cubic Co1 Ge1 Mn1 Rh1 (F-43m, no. 216) was studied in DFT-r2SCAN, where its density of states N(E) averaged over approximately EF ± 0.2 eV equals 0.267 states/eV per atom, its mean Fermi speed equals 6.577 10⁵ m/s, its DOS spin polarization near EF equals 71.83 %, its Hill shear modulus equals 80.56 GPa, its aggregate Young's modulus Y (VRH) equals 212.6 GPa and its elastic tensor component C11 equals 265.2 GPa.
W2Co3Ag3 (Amm2) (at 2.5 GPa) was studied in MS1, where its density of states N(E) averaged over approximately EF ± 0.2 eV equals 0.950 states/eV per atom.
Within DFT-PBEsol, cubic Al1 Fe1 (Pm-3m, no. 221) (+2% uniaxial deformation along [110], cell otherwise fixed) is found to have a density of states N(E) averaged over approximately EF ± 0.2 eV of 1.122 states/eV per atom, a mean Fermi speed of 3.069 10⁵ m/s, a DOS spin polarization near EF of -74.88 %, a largest single-site spin moment (m_max) of 0.746 Bohr magnetons, a strain-induced change in total energy of 5.017 meV per atom and a tension-positive uniaxial stress of 6.768 GPa. Experimentally, unstrained Al1 Fe1 (Pm-3m) has an ordered moment of 0 μB (for Fe).
Within DFT-PBEsol, Hg2PoTe (P4/mmm) (+3% uniaxial strain along [110], other dimensions held) is found to have a density of states N(E) averaged over approximately EF ± 0.2 eV of 0.595 states/eV per atom, a mean Fermi speed of 7.990 10⁵ m/s and a tension-positive uniaxial stress of 2.591 GPa.
TaWZr2C4 (R-3m) was studied in N12, where its density of states N(E) averaged over approximately EF ± 0.2 eV equals 0.294 states/eV per atom.
tetragonal Ag1 Al2 Fe1 Rh4 (P4/mmm, no. 123) was studied in optB88-vdW, where its density of states N(E) averaged over approximately EF ± 0.2 eV equals 0.505 states/eV per atom, its DOS spin polarization near EF equals -3.71 % and its largest single-site spin moment (m_max) equals 3.097 Bohr magnetons.
tetragonal Ag1 Co4 Cu1 (P4/mmm, no. 123) was studied in PBEsol+SOC, where its density of states N(E) averaged over approximately EF ± 0.2 eV equals 0.945 states/eV per atom, its largest single-site spin moment (m_max) equals 1.635 Bohr magnetons and its magnitude of the largest atomic orbital magnetic moment equals 0.073 Bohr magnetons.
Ti2InN (P63/mmc) (+3% biaxial strain in the (0001) plane) was studied in TPSS, where its density of states N(E) averaged over approximately EF ± 0.2 eV equals 0.582 states/eV per atom.